Simulation summary

Q: What does r²SCANh give for olivine-type cobalt(III) phosphate (remark: not the ground state)?
A: The theoretical largest eigenvalue gap in the neighborhood of the Fermi level is 1.986 eV, the theoretical energy of the lowest unoccupied state relative to the highest occupied state is 1.986 eV and the maximum site-projected spin moment is 3.178 Bohr magnetons.
Experiment gives it an ordered moment of 3.1 μB (for Co, neutron powder diffraction).

Q: What does GLLB-SC give for Ga4Si2TeSe (space group I-4)?
A: The conduction-band effective mass is 0.19 m0.